crystal	symmetry	system	functional	computed energy band gap [eV]	observed
LaPdAsF	P4/nmm	-	optB88-vdW	0.00	-
LaPdAs	F-43m	constrained to the LaPdSb lattice	r²SCAN	0.55	-
LaIrH6	R-3m	under biaxial strain of +1.2% in the (11-20) plane	LDA+SOC	2.10	-
Hf3Pd	P4/mmm	-	LDA	0.00	-
In2Te5	I4/m	-	MGGAC	1.80	-
TiGeTe	P4/nmm	constrained to the HfGeTe lattice	GGA-PBEsol	0.00	-
Ag2CdSiS4	Pmn21	+1.2% biaxial strain in the (010) plane	DD-PBE0	2.33	unstrained Ag2CdSiS4 (Pmn21): band gap = 2.56 eV (powder, diffuse reflectance)
MgHg2Zn3Se6	P3m1	-	r²SCAN	0.65	-
In2Al2SbAs3	P-4m2	under uniaxial strain of +1.5% in the [001] direction, other dimensions fixed	HSE06	0.90	-
Hg3Zn2Te5	I-4m2	-	HSE06	0.68	-
Pb3SeTe2	Immm	-	HSE06	0.97	-
Cu3Zr2TiN6	C2/m	-	HSE06	0.00	-
zincblende InP	-	under biaxial strain of -2.25% in the (110) plane	LDA	0.40	unstrained InP (F-43m): band gap = 1.35 eV (300 K)
Pd3PtAg2S6	P-3m1	at 8 GPa	HSE06	1.04	-
layered perovskite Sr2VO4	-	+2.4% biaxial strain parallel to (100), zero out-of-plane strain	mBEEF	0.00	Sr2VO4 (I4/mmm): band gap = 0.2 eV (film, optical conductivity)
Cu3AsSe2S2	Cmm2	-	HSE06	0.00	-